DFT results

TiPbBa<sub>2</sub>O<sub>6</sub> in Pmm2, uniaxial strain ∥ [100]: -1.2% by PET-OMAD-S (machine-learned potential) => volume 14.3 Å³ per atom
ZnSn<sub>2</sub>O<sub>3</sub> in C2/m by DFT (LDA) => volume 15.6 Å³ per atom
Pb<sub>2</sub>CGe in P-4m2 by PBE+D3(BJ) => volume 25.1 Å³ per atom
K2TaNbO6 in P4mm by SevenNet-l3i5+D3(BJ) (machine-learned potential) => volume 13.1 Å³ per atom
OsMg<sub>2</sub>H<sub>6</sub> in Fm-3m by optB88-vdW => volume 8.3 Å³ per atom
AlB2-type VB2 in P6/mmm, -1% biaxial strain in the (0001) plane by DFT-PBE => volume 7.7 Å³ per atom; vs experiment: unstrained VB2 (P6/mmm): volume 7.82 Å³/atom (diffraction)
HfMoSi in Pnma, +3% biaxial strain in the (001) plane by DFT-PBEsol => volume 16.8 Å³ per atom
GaIn<sub>3</sub>N<sub>4</sub> in Cm, (100)-plane biaxial strain: -1.2% by DFT-PBEsol => volume 14.2 Å³ per atom